When Mo₂TiS₃Se₃ (No. 8) is calculated with HSE06+D3, the calculated E_g^dir is 0.843 eV.
We ran HISS on a Zn₂MgTe₃(110) slab (No. 20) (t_film = 17.7 Å) and found that its calculated E_g^dir is 2.931 eV.
When alpha-lithium iridate is calculated with HISS+SOC, the calculated E_g^dir is 1.985 eV. Experimentally, Li2IrO3 (C2/m) has a band gap of 0.34 eV (optical conductivity onset).
When Bi₂Sb₄SeTe₈ (No. 12) is calculated with HSE06+D3(BJ), the calculated E_g^dir is 0.462 eV and the directionally averaged hole effective mass (harmonic mean) is 0.132 m_e.
When NaPSe₃ (No. 2) is calculated with HSEsol, the calculated E_g^dir is 2.076 eV.
When a Cu₂ThBa₂S₅(010) slab (No. 12) (t_film = 8.1 Å) is calculated with HSE06, the calculated E_g^dir is 2.167 eV.
When Nb₂ZrBaO₈ (No. 164) is calculated with r²SCAN+D3(BJ)-ATM, the calculated E_g^dir is 4.645 eV.
When Na₃H₂I (No. 71) is calculated with HSE06, the calculated E_g^dir is 4.972 eV.
When V₂InYO₈ (No. 119) is calculated with r²SCAN, the calculated E_g^dir is 3.066 eV.
When InSb₅Te₉ (No. 8) is calculated with HISS, the calculated E_g^dir is 0.805 eV.
We ran r²SCAN on a lanthanum lutetium oxide(112̄0) slab (No. 194) (t_film = 7.6 Å) and found that its calculated E_g^dir is 3.179 eV. In the lab, bulk LaLuO3 (perovskite, Pnma) shows an optical gap of 5.6 eV.
We ran HLE17 on a BiAgSrSe₃(010) slab (No. 11) (t_film = 4.2 Å) and found that its calculated E_g^dir is 2.205 eV.